Computed values

Al₂TeSe (R3m), two-dimensional crystal, 1 ML | r²SCAN+rVV10 | directional harmonic mean hole mass ⟨1/mh*⟩⁻¹ 0.233 m0
TaSiAs (P4/nmm), neutral B interstitial, under +1% of biaxial strain in the (001) plane, 24-atom cell, from the pure elements | DFT-PBE (remark: doubtful: it includes the strain energy of another functional's geometry) | E_form 2.77 eV
Al₅NP₄ (Imm2), (100) surface, 7.5 Å thick film | PBE+D3(BJ) | computed energy band gap 1.50 eV
Al₂CTe (R3m), point defect Ga_Al (4-fold site), 1/32 substitution | DFT-PBEsol | substitutional energy 0.43 eV
InAlAsP (Pmm2), neutral point defect V_As, periodic cell with 32 atoms | DFT-PBEsol | average outward displacement of the defect's nearest neighbors -0.242 angstrom | largest displacement magnitude among host-lattice atoms 0.531 angstrom
HfGa2-type TiAl₂, (001) surface, 18.1 Å thick film | SCAN | DOS(EF) 0.357 states/eV per atom
TiSi2-type titanium digermanide, (100) surface, 6.2 Å thick film | DFT (LDA) | workfunction 4.29 eV
Au5Ag (C2/m), (100) surface, 21.5 Å film | DFT-PBE | workfunction 5.08 eV
rhombohedral graphite (C) (R-3m), sheet, 2 layers | rVV10 | workfunction 4.33 eV [measured: C (graphene): work function 4.5 eV (monolayer, pristine, undoped)]
TiGeO4 (I41md) | DFT-PBE (remark: doubtful: the cell and its end members may not have kept one structure) | ΔE_mix vs. P42/mnm GeO₂ and P42/mnm TiO₂ 38.73 meV/atom
Si₂CGe (P4̄m2), neutral point defect Fᵢ, periodic cell with 32 atoms | DFT-PBEsol | DOS within ~0.4 eV of EF 0.187 states/eV per atom
AuCuO (Cmme), neutral point defect V_Au, periodic cell with 24 atoms | DFT-PBEsol | computed max. energy gap near EF 0.293 eV | computed E_gap (HOMO-LUMO) 0.000 eV
carbon dioxide (CO₂) (P3₁21), (0001) surface, 6.1 Å thick film | DFT-PBEsol | mean NN distance 1.316 angstrom | film thickness measured between the outermost atomic centers 6.070 angstrom | shortest interatomic contact 1.184 angstrom
Ga₂Al₂P₃As (Cm), point defect Si_As, 1/4 substitution | DFT-PBE | lattice parameter along the a axis 13.10 angstrom | cell parameter along the b axis 3.909 angstrom | cell parameter along the c axis 6.820 angstrom | mean dopant–neighbour distance over the 4 closest atoms 2.412 angstrom | change in cell volume per atom -0.102 %
beta-Ga2O3 (C2/m), (100) surface, 17.9 Å film | DFT-PBE | EA 4.75 eV [measured: electron affinity 4 eV (single crystal, (100) face, photoemission spectroscopy)]
SrAgAs (P6₃/mmc) | LDA (VWN) | computed E_gap (HOMO-LUMO) 0.000 eV
Cu₂InGaSe₄ (I4̄), point defect Cd_Ga, 1/4 substitution | DFT-PBE | lattice parameter along the a axis 5.775 angstrom | cell parameter along the c axis 11.68 angstrom | mean dopant–neighbour distance over the 4 closest atoms 2.651 angstrom | change in cell volume per atom 1.107 %
PtAuSn3Ge5 (P1) | PET-OMat-S (machine-learned potential) | ΔEf -0.06 eV atom⁻¹
ZrSeTe (P3m1), two-dimensional crystal, 1 ML | DFT-PBE | DOS within ~0.2 eV of EF 0.248 states/eV per atom
SnGe₂SiO₈ (Imm2), point defect B_Ge (site 2 of 2), dopant: B, 25% | HSE03 (remark: doubtful) | net magnetic moment of the simulation cell (spin only) 0.999 μB
GeSiO₄ (P2₁), (001) surface, 14.3 Å thick film | DFT-PBE | mean NN distance 1.654 angstrom | film thickness measured between the outermost atomic centers 13.93 angstrom | shortest interatomic contact 1.623 angstrom
cuprite (red copper oxide), (111) surface, 9.9 Å thick film | DFT-HSE06 | computed energy band gap 1.86 eV [measured: bulk Cu2O (cuprite, Pn-3m): band gap 2.1 eV]
aluminium (Al), (0001)-cut slab, about 7 Å thick, with cobalt in place of the outermost aluminum | DFT-PBE | DOS within ~0.2 eV of EF 1.512 states/eV per atom | spin polarization around the Fermi energy -61.62 %
TaW₂Si₆ (C2/m) | DFT-r2SCAN | lattice parameter along the a axis 8.541 angstrom | cell parameter along the b axis 3.228 angstrom | cell parameter along the c axis 9.697 angstrom